First-principles data

Q: What does PET-OMat (a learned potential that was trained on PBE), at its own relaxed structure and not DFT's give for Ti5Ge3 [P6_3/mcm, No. 193]?
A: The volume is 16.2 Å³ per atom.
Experiment gives it a volume of 16.06 Å³/atom (diffraction).

Task: estimate the DFT (r2SCAN) result for blue gold (AuIn2).
Answer: volume 23.6 Å³ per atom
Experiment gives AuIn2 (Fm-3m) a volume of 22.91 Å³/atom (diffraction).

Q: What does DFT-LDA give for NaCl-type LaSb?
A: The volume is 32.8 Å³ per atom.
Experimentally, it has a volume of 34.35 Å³/atom (diffraction).

Task: estimate the revPBE+D3 result for Ba3Sr2Ti5O15 [C2/m, No. 12].
Answer: volume 12.4 Å³ per atom

Task: estimate the revPBE+D3 result for GdVO4 [I41/amd].
Answer: volume 13.8 Å³ per atom
Experimentally, it has a volume of 13.63 Å³/atom (diffraction).

Q: What does PBE0 give for B31 NiSi?
A: The volume is 11.8 Å³ per atom.
In experiments on NiSi (Pnma), the volume is 12.09 Å³/atom (diffraction).

Task: estimate the PBEsol, at 300 K with vibrations, on the crystal relaxed again in that result for Si-I.
Answer: volume 20.2 Å³ per atom
In experiments on Si (Fd-3m), the volume is 20.02 Å³/atom (298 K, diffraction).

Q: What does PET-OMat (a learned potential that was trained on PBE), at its own relaxed structure and not DFT's give for cubic AlAs?
A: The volume is 23.5 Å³ per atom.
As measured, it has a volume of 22.67 Å³/atom (diffraction).

Task: estimate the LAK result for rock-salt CaS [Fm-3m].
Answer: volume 23.4 Å³ per atom
Experiment gives it a volume of 23.03 Å³/atom (diffraction).

Task: estimate the DFT (PBE) result for NiNb2O6 [Pbcn, No. 60].
Answer: volume 11.4 Å³ per atom
As measured, it has a volume of 11.09 Å³/atom (diffraction).

Q: What does DFT (r2SCAN) give for CaCuP2O7 [P2_1/c, No. 14]?
A: The volume is 11.8 Å³ per atom.
When it is measured, the volume is 11.77 Å³/atom (diffraction).

Q: What does optB88-vdW give for ZrSi2 [Cmcm]?
A: The volume is 17.0 Å³ per atom.
Experimentally, it has a volume of 16.79 Å³/atom (diffraction).